DFT results

Within PBE0@PBE, an atomically thin sheet of antimony trisulfide (No. 62) (1 layer) is found to have a theoretical band-gap energy of 2.44 eV. Experimentally, bulk Sb2S3 (Pnma) has a band gap of 1.63 eV (300 K, direct).

Within PBE, the GeSi₃C₃Sn(112̄0) surface (No. 156) (6.8 Å film) is found to have an average distance from each atom to its closest neighbor of 1.939 Å, an extent of the slab's atomic coordinates along the surface normal of 6.887 Å and a shortest nearest-neighbor distance of 1.779 Å.

Within PET-MAD-S 1.6+D3(BJ) (machine-learned potential), Ge substituting for Sb in InAlSb2 (P-4m2) (1 in 16) is found to have an energy of substitution of 0.68 eV.

HfZrSi₂S₂ (No. 74) was studied in PBEsol, where its mean bond length at the Hf site for 9-fold coordination equals 2.716 Å.

Nb4C3N (Pm-3m) was studied in PBE, where its E_form equals -0.79 eV atom⁻¹.

In2GaSb3 (I-4m2) was studied in PET-OMat-S (machine-learned potential), where its softest optical mode frequency at q = 0 (negative if unstable) equals 36.05 cm-1.

A neutral Hg vacancy (VHg) in CdHgSSe (No. 156) (36-atom cell, from the pure elements) was studied in PET-MAD-S 1.6+D3(BJ) (machine-learned potential), where its ΔE_f equals 2.04 eV.

SrInAl₂Sb (No. 156) was studied in LDA, where its density of states N(E) averaged over approximately E_F ± 0.2 eV equals 0.320 states/eV per atom.

Within PBE, the SnSiO₄(100) surface (No. 113) (4.5 Å film) is found to have an E_surf of 0.25 J m-2.

Within PBEsol, the CaTiO₂Te(112̄0) surface (No. 156) (3.7 Å film) is found to have a conduction band minimum below the vacuum level of 3.17 eV.

A (100) slab of rutile (titanium dioxide) (6.9 Å film) was studied in revPBE, where its IP equals 7.63 eV. In experiments on TiO2 (P42/mnm), the ionisation energy is 8 eV ((110) face).

A neutral Ag vacancy (VAg) in Cs₂AgAlCl₆ (No. 225) (40-atom cell, from the pure elements) was studied in PET-OMat-S (machine-learned potential), where its ΔE_f equals 0.12 eV.

Within PBEsol, a neutral N vacancy (VN) (site 4 of 4) in GeSi₂N₄ (No. 9) (28-atom cell, from the pure elements) is found to have a ΔE_f of 5.25 eV.

Within r2SCAN+D3(BJ), the (11-20) surface of InGaNAs (P3m1) (3.6 Å film) is found to have a theoretical lowest direct bandgap of 1.659 eV.

Within MACE-MPA-0 (machine-learned potential), InAlO₃ (No. 160) is found to have a G_H of 83.61 GPa, a VRH Young's modulus of 216.9 GPa, a single-crystal elastic constant C11 of 273.8 GPa, a single-crystal elastic constant C12 of 142.8 GPa, a single-crystal elastic constant C13 of 116.7 GPa and a single-crystal elastic constant C33 of 305.5 GPa.

the sodium iron arsenide(100) surface (No. 129) (5.9 Å film) was studied in PBEsol (remark: doubtful), where its density of states N(E) averaged over approximately E_F ± 0.2 eV equals 1.319 states/eV per atom.